Computed values

Ta2NbRu6Pt3 [C2/m, no. 12] by r²SCAN -> average DOS within approximately ±0.4 eV of the Fermi level 0.681 states/eV per atom, frequency of the highest optical mode at Γ in the computed cell 235.7 cm-1, excess enthalpy over a mechanical mixture of P4/mmm NbRu2Pt and P4/mmm TaRu2Pt -0.081 meV atom⁻¹
VMo2TaS8 [Pmm2, no. 25], shear strain of +1.5% between the [010] and [100] directions by rVV10 -> average DOS within approximately ±0.4 eV of the Fermi level 0.546 states/eV per atom, total energy per atom referenced to zero strain 0.124 meV atom⁻¹, shear stress component 0.132 GPa
Al6MoWCo4 [I4/mmm], on the lattice of Ti6MoWCo4 by LDA -> average DOS within approximately ±0.4 eV of the Fermi level 0.793 states/eV per atom, spin polarization near the Fermi level 0.71 %, largest on-site spin moment 0.374 μB
InSc3Ag2 [P4/mmm, no. 123] by r²SCAN -> average DOS within approximately ±0.4 eV of the Fermi level 0.807 states/eV per atom
V5Ni [P-1, no. 2] by GAM -> average DOS within approximately ±0.4 eV of the Fermi level 1.167 states/eV per atom
La4Zn4As3P [Imm2] by LDA -> average DOS within approximately ±0.4 eV of the Fermi level 0.410 states/eV per atom
InSnSb [P3m1, no. 156] by revTPSS -> average DOS within approximately ±0.4 eV of the Fermi level 0.381 states/eV per atom
Mg2LaYSc2Pt4 [C222, no. 21] by HSE12s -> average DOS within approximately ±0.4 eV of the Fermi level 0.569 states/eV per atom, excess enthalpy over a mechanical mixture of I-4m2 MgLaScPt2 and I-4m2 MgYScPt2 0.304 meV atom⁻¹
Ir6Zn3Al2Ga [Immm, no. 71], shear strain of +3.6% between the [001] and [010] directions by optB88-vdW -> average DOS within approximately ±0.4 eV of the Fermi level 0.293 states/eV per atom
ordered Fe3Al0.5Ga0.5Si2 [I4/mmm, no. 139], uniaxial strain ε = +3% along [001] by r²SCAN -> average DOS within approximately ±0.4 eV of the Fermi level 0.566 states/eV per atom, total energy per atom referenced to zero strain 9.320 meV atom⁻¹, uniaxial stress σ (positive in tension) 9.209 GPa
La4Pd3O8 [I4/mmm, no. 139], under biaxial strain of +0.8% in the (001) plane by r2SCAN+SOC -> average DOS within approximately ±0.4 eV of the Fermi level 0.150 states/eV per atom
Cu2ZnPd [Fm-3m, no. 225] by rev-vdW-DF2 -> average DOS within approximately ±0.4 eV of the Fermi level 0.328 states/eV per atom, frequency of the highest optical mode at Γ in the computed cell 214.0 cm-1
tetragonal manganese mononitride by EV93 -> average DOS within approximately ±0.4 eV of the Fermi level 0.359 states/eV per atom, largest on-site spin moment 3.373 μB [lab value: MnN (theta-MnN, tetragonally distorted NaCl type, I4/mmm): ordered moment 3.3 μB (for Mn, 300 K, neutron powder diffraction)]
Sc2Co3Ir [R-3m, no. 166] by optB86b-vdW -> average DOS within approximately ±0.4 eV of the Fermi level 1.249 states/eV per atom
SrPd4Ag [F-43m, no. 216] by HSE06 -> average DOS within approximately ±0.4 eV of the Fermi level 0.450 states/eV per atom
CuAl5 [I4/mcm, no. 140] by SG4 -> average DOS within approximately ±0.4 eV of the Fermi level 0.345 states/eV per atom
Zr3AgZn2 [P4/mmm, no. 123] by PBEsol (remark: doubtful: the cells may differ in a second way, such as a distortion that only some of them made, so their differences needn't come from the stated change) -> average DOS within approximately ±0.4 eV of the Fermi level 0.910 states/eV per atom
Hf5ZrO6 [P-6, no. 174], shear strain of +4.5% between the [1-100] and [0001] directions by r²SCAN -> average DOS within approximately ±0.4 eV of the Fermi level 0.043 states/eV per atom, total energy per atom referenced to zero strain 11.44 meV atom⁻¹, shear stress component 6.491 GPa
PdPt2TeS5 [Cm, no. 8] by LDA -> average DOS within approximately ±0.4 eV of the Fermi level 0.264 states/eV per atom
VTa4HfC6 [P-3m1, no. 164] by HISS -> average DOS within approximately ±0.4 eV of the Fermi level 0.266 states/eV per atom
HfMoN2 [P312, no. 149] by PBEsol -> average DOS within approximately ±0.4 eV of the Fermi level 0.303 states/eV per atom, shear modulus (VRH average) 191.0 GPa, VRH-averaged elastic modulus E 476.4 GPa, C11 482.5 GPa, C12 218.6 GPa, C13 176.8 GPa
AuAgSn [Imm2, no. 44] by HISS+SOC -> average DOS within approximately ±0.4 eV of the Fermi level 0.261 states/eV per atom
TaVN2 [P31m, no. 157] by LDA (remark: doubtful) -> average DOS within approximately ±0.4 eV of the Fermi level 0.239 states/eV per atom
NbV3Ni8 [Immm, no. 71] by r²SCAN -> average DOS within approximately ±0.4 eV of the Fermi level 0.650 states/eV per atom, frequency of the highest optical mode at Γ in the computed cell 288.2 cm-1
Pr2Sn2O5S2 [I4/mmm, no. 139], in the unit cell of Pr2Ti2O5S2 by PBEsol -> average DOS within approximately ±0.4 eV of the Fermi level 1.091 states/eV per atom, spin polarization near the Fermi level 96.64 %, largest on-site spin moment 1.843 μB
Na2AgAuF4 [Pm, no. 6] by SOGGA -> average DOS within approximately ±0.4 eV of the Fermi level 0.244 states/eV per atom
ZrTi4MoN6 [P3m1, no. 156] by PBEsol -> average DOS within approximately ±0.4 eV of the Fermi level 0.451 states/eV per atom, shear modulus (VRH average) 174.6 GPa, VRH-averaged elastic modulus E 438.9 GPa, C11 513.8 GPa, C12 157.6 GPa, C13 221.2 GPa
InNiSb [F-43m] by LAK -> average DOS within approximately ±0.4 eV of the Fermi level 0.355 states/eV per atom
LaYCoNiSe6 [R3, no. 146] by PBEsol -> average DOS within approximately ±0.4 eV of the Fermi level 0.589 states/eV per atom, shear modulus (VRH average) 23.43 GPa, VRH-averaged elastic modulus E 64.85 GPa, frequency of the highest optical mode at Γ in the computed cell 216.8 cm-1, excess enthalpy over a mechanical mixture of R-3 La2CoNiSe6 and R-3 Y2CoNiSe6 9.971 meV atom⁻¹, Poisson's ratio (Voigt–Reuss–Hill average) 0.384
Zr3Ir6Fe2Co [C2/m, no. 12] by LDA (VWN) -> average DOS within approximately ±0.4 eV of the Fermi level 1.038 states/eV per atom, spin polarization near the Fermi level -24.35 %, largest on-site spin moment 1.821 μB
silicon carbide [Ama2, no. 40] by HSE06 -> average DOS within approximately ±0.4 eV of the Fermi level 0.134 states/eV per atom
VReAs [P4/nmm, no. 129] by LDA -> average DOS within approximately ±0.4 eV of the Fermi level 0.717 states/eV per atom